{"formula": "rhombohedral AlBP2", "sg": "#160", "case": "pressurized to 8 GPa", "xc": "DFT (r2SCAN)", "unit-cell edge length a [Å]": 3.439, "unit cell dimension c [Å]": 17.56, "volumetric mass density [g/cm³]": 2.762, "mean distance to the closest neighbouring atom [Å]": 2.045, "minimum first-shell distance around P [Å]": 1.942, "largest P–ligand distance in the first coordination shell [Å]": 2.316}
{"formula": "tetragonal SrNi2Si2", "sg": "#139", "xc": "DFT (r2SCAN)", "product of resistivity and electron mean free path along the c direction [10⁻¹⁶ Ω m²]": 13.63}
{"formula": "cubic YRhTe", "sg": "#216", "xc": "OFR2", "directionally averaged hole effective mass (harmonic mean) [mₑ]": 0.164}
{"formula": "cubic RuGaGe", "sg": "#216", "xc": "vdW-DF3-opt2", "lowest q = 0 optical phonon frequency ν_opt (minus sign if imaginary) [cm⁻¹]": 171.7}
{"formula": "orthorhombic ordered KNa0.5Li0.5ZnSe2", "sg": "#21", "case": "at the lattice parameters of K2NaLiZn2Te4", "xc": "DFT-LDA", "computed minimum direct band gap [eV]": 1.201}
{"formula": "Sn4SSe2Te", "sg": "P4mm", "xc": "PET-MAD-S 1.6 (machine-learned potential)", "remark": "without LO-TO splitting", "highest phonon wavenumber at q = 0 (without LO–TO splitting) [cm⁻¹]": 223}
{"formula": "rhombohedral Ba2OsBiO6", "sg": "#148", "case": "pressurized to 1.5 GPa", "xc": "AM05", "remark": "not the ground state", "magnetization M [μ_B/atom]": 0.30}
{"formula": "orthorhombic Zn3STe2", "sg": "#36", "xc": "r2SCAN+D3(BJ)", "electron effective mass m* [mₑ]": 0.14}
{"formula": "tetragonal CoNiZn2", "sg": "#123", "xc": "DFT (PBEsol)", "remark": "without LO-TO splitting", "highest phonon wavenumber at q = 0 (without LO–TO splitting) [cm⁻¹]": 292}
{"formula": "beta-Ga2Se3", "sg": "Cc", "case": "+1.5% biaxial strain in the (010) plane", "xc": "DFT (r2SCAN)", "static dielectric constant ε0": 10.6}
{"formula": "Ba2NF", "sg": "R-3m", "xc": "DFT (PBEsol)", "remark": "doubtful", "ε∞ (isotropic average)": 5.353, "direction-averaged n(0)": 2.314}
{"formula": "rhombohedral BaPdZn2", "sg": "#166", "xc": "DFT (PBEsol)", "B0 [GPa]": 54}
{"formula": "rhombohedral Al4BN5", "sg": "#160", "xc": "optB86b-vdW", "remark": "doubtful: it includes the strain energy of another functional's geometry", "enthalpy of formation [eV/atom]": -1.35}
{"formula": "hexagonal Zr3RhIn3Ge2", "sg": "#189", "xc": "DFT (r2SCAN)", "DOS near EF (about ±0.2 eV) [states/eV per atom]": 0.803}
{"formula": "orthorhombic Mg3WN3", "sg": "#63", "xc": "DFT (r2SCAN)", "lowest q = 0 optical phonon frequency ν_opt (minus sign if imaginary) [cm⁻¹]": 109.3}
{"formula": "RbPCl3F", "sg": "P1", "xc": "DFT (r2SCAN)", "static dielectric constant ε0": 20.1}
{"formula": "Sc2TeSe", "sg": "P-6m2", "xc": "DFT-LDA", "elastic constant C13 [GPa]": 74.17, "elastic constant C33 [GPa]": 149.5, "elastic constant C44 [GPa]": 79.82, "ν_VRH": 0.256, "longitudinal wave velocity of the polycrystalline aggregate [km/s]": 5.170, "polycrystalline shear wave velocity [km/s]": 2.962}
{"formula": "Ba3SrNb2O9", "sg": "P-3m1", "case": "+3% uniaxial strain along [11-20]", "xc": "DFT (PBEsol)", "remark": "without LO-TO splitting", "highest phonon wavenumber at q = 0 (without LO–TO splitting) [cm⁻¹]": 815}
{"formula": "tetragonal BaMgO2", "sg": "#129", "xc": "DFT (r2SCAN)", "electron effective mass m* [mₑ]": 0.52}
{"formula": "orthorhombic CaLaAu4", "sg": "#44", "xc": "PET-OMat-S (machine-learned potential)", "lowest q = 0 optical phonon frequency ν_opt (minus sign if imaginary) [cm⁻¹]": 35.99}
{"formula": "SiGe", "sg": "Imm2", "xc": "evGW0@r2SCAN", "computed energy band gap [eV]": 0.50, "experimental value": "Si0.5Ge0.5 (alloy, amorphous): optical gap = 1.43 eV (film, hydrogenated a-Si,Ge:H, about 50 at.% Ge, magnetron sputtered, Tauc plot)"}
{"formula": "monoclinic TiVS4", "sg": "#10", "case": "at the lattice parameters of HfVS4", "xc": "rVV10", "magnetization M [μ_B/atom]": 0.17}
{"formula": "hexagonal Sc2GeSe", "sg": "#194", "xc": "MACE-MPA-0 (machine-learned potential)", "volume per atom [Å3/atom]": 21.2}
{"formula": "cubic ZrCu3S4", "sg": "#215", "xc": "DFT (PBEsol)", "longitudinal wave velocity of the polycrystalline aggregate [km/s]": 3.822, "polycrystalline shear wave velocity [km/s]": 2.073, "Debye temperature (elastic) [K]": 251.9}
{"formula": "cubic W3Nb", "sg": "#223", "xc": "DFT (PBEsol)", "enthalpy of formation [eV/atom]": 0.17}
{"formula": "monoclinic VNiSi", "sg": "#12", "xc": "hybrid DFT (HSE06)", "volume per atom [Å3/atom]": 12.0}
{"formula": "monoclinic K4Pd2SO5", "sg": "#8", "xc": "DFT (PBEsol)", "B0 [GPa]": 47}
{"formula": "GaAlNAs", "sg": "P2221", "case": "+2% biaxial strain in the (010) plane, other dimensions held", "xc": "DFT (r2SCAN)", "E(ε) − E(0) [meV per atom]": 9.699, "mean in-plane stress (negative in compression) [GPa]": 4.655}
{"formula": "AgCu", "sg": "P4/mmm", "xc": "PET-OMAD-S (machine-learned potential)", "remark": "without LO-TO splitting", "highest phonon wavenumber at q = 0 (without LO–TO splitting) [cm⁻¹]": 209}
{"formula": "hexagonal vanadium ditelluride (VTe2)", "sg": "#187", "xc": "rVV10", "volume per atom [Å3/atom]": 27.4, "experimental value": "VTe2 (C2/m): volume = 24.47 Å³/atom (diffraction)"}
{"formula": "orthorhombic ordered Sn0.25Si0.25Ge0.5", "sg": "#25", "case": "uniaxially strained by -2.4% along [100], zero transverse strain", "xc": "GFN1-xTB (tight binding)", "E(ε) − E(0) [meV per atom]": 5.125, "tension-positive uniaxial stress [GPa]": -2.721}
{"formula": "monoclinic Sc4AsSb2Bi", "sg": "#10", "xc": "DFT (r2SCAN)", "unit-cell edge length a [Å]": 7.113, "cell length b [Å]": 4.100, "unit cell dimension c [Å]": 7.145, "volumetric mass density [g/cm³]": 5.973, "mean distance to the closest neighbouring atom [Å]": 2.864, "angle β between the conventional lattice vectors a and c [degrees]": 109.3}